When CuCdScO3 (P3m1) (at 8 GPa) is calculated with DFT (PBEsol), the V/N is 10.9 Å³ per atom.
When Hf₂ZrSiO₈ (I4̄m2) is calculated with MACE-MPA-0+D3(BJ) (machine-learned potential), the E_form is -3.34 eV/atom.
When Sn₂AlTaO₆ (P4/mmm) is calculated with MACE-MPA-0 (machine-learned potential) (remark: without LO-TO splitting), the highest Γ-point phonon frequency is 648 1/cm.
We ran DFT (PBEsol) on Fe7Co6Ni (P2/m) and found that its net magnetic moment μ is 2.20 Bohr magnetons per atom.
When InGaPAs (R3m) (-1.5% equibiaxial strain in (0001)) is calculated with GFN1-xTB (tight binding) (remark: without LO-TO splitting), the highest Γ-point phonon frequency is 321 1/cm.
When a sheet of BaSb2Te4 (on the lattice of PbSb2Te4) is calculated with HSE06 hybrid DFT, the E_vac − E_CBM is 4.12 eV.
We ran DFT-LDA on Pb2ZrTiO6 (R3m) (+1% biaxial strain in the (0001) plane) (remark: doubtful) and found that its effective mass of electrons is 0.52 mₑ.
When GaGe (P6₃mc) is calculated with DFT (PBEsol), the mass per unit volume is 5.317 g/cm3, the nearest-neighbor distance averaged over all atoms is 2.424 Å, the unit-cell edge length a is 3.749 Å, the c lattice constant is 7.307 Å and the mean bond length between the Ga site and its 4 nearest neighbours is 2.473 Å.
When Ba2LaRuO6 (P-1) is calculated with LAK, the maximum local spin moment is 2.111 μ_B. In the lab, Ba2LaRuO6 (P-1) shows an ordered moment of 1.96 μB (powder, for Ru, neutron diffraction).
We ran DFT-LDA on WCrSi₄ (Cmmm) (+1.6% equibiaxial strain in (001)) and found that its V/N is 12.8 Å³ per atom.
We ran DFT (PBEsol) on B₂CS (R3m) and found that its wavenumber of the lowest-lying optical phonon at the Brillouin zone centre (negative if imaginary) is 276.2 1/cm and its ⟨ε∞⟩ is 8.252.
When Pd₃Zn₃Al₂ (Pmm2) (under 9 GPa) is calculated with DFT (PBE), the DOS at the Fermi level is 0.280 states/eV per atom.
We ran LAK on NiCu (Pm3̄m) and found that its mean Fermi velocity ⟨vF⟩ is 3.321 10⁵ m/s and its maximum local spin moment is 0.457 μ_B.
When B1 lithium fluoride (+1% equibiaxial strain in (001)) is calculated with HSE06@PBE, the theoretical direct gap Eg,dir is 10.91 eV. As measured, unstrained LiF (Fm-3m) has a band gap of 13.6 eV (direct).
We ran r2SCAN meta-GGA on Li3Ag (Fm-3m) (+0.8% biaxial strain in the (001) plane) (remark: without LO-TO splitting) and found that its highest Γ-point phonon frequency is 361 1/cm.
When LiHg₂Al₂ (P4/nmm) is calculated with DFT (PBEsol), the mass per unit volume is 7.300 g/cm3, the nearest-neighbor distance averaged over all atoms is 2.721 Å, the unit-cell edge length a is 4.158 Å, the c lattice constant is 12.16 Å and the first-shell ⟨d⟩ at the Hg site is 2.854 Å.
When wurtzite InP (P63mc) is calculated with HSE06 hybrid DFT, the theoretical energy gap is 1.28 eV. Experimentally, InP (P63mc) has a band gap of 1.42 eV (nanostructure, 300 K, photoluminescence).
We ran DFT (PBE) on LaPd₂Si₂ (I4/mmm) and found that its D(E) averaged from about 0.2 eV below to about 0.2 eV above EF is 0.519 states/eV per atom.
We ran DFT (PBEsol) on NbMoSe₄ (P6̄m2) (+1.5% equibiaxial strain in (0001)) and found that its D(E) averaged from about 0.2 eV below to about 0.2 eV above EF is 0.481 states/eV per atom.
When Ti2N2O (I4/mmm) is calculated with r2SCAN meta-GGA, the V/N is 14.2 Å³ per atom.
When Sc₆FeTe₂ (P6̄2m) is calculated with r2SCAN meta-GGA, the V/N is 21.7 Å³ per atom.
When Si₅Ge₃Sn₂ (R3m) is calculated with r2SCAN meta-GGA, the D(E) averaged from about 0.2 eV below to about 0.2 eV above EF is 0.048 states/eV per atom.
We ran DFT (PBE) on tetragonal strontium magnesium tungstate (uniaxial [001] strain of +0.8%) and found that its energy difference ΔE with respect to the unstrained lattice is 0.438 meV per atom and its tension-positive uniaxial stress is 1.349 GPa.
When NaLi₂CuTiSe₄ (P4̄2m) is calculated with CHGNet 0.3.0 (machine-learned potential), the V/N is 25.4 Å³ per atom.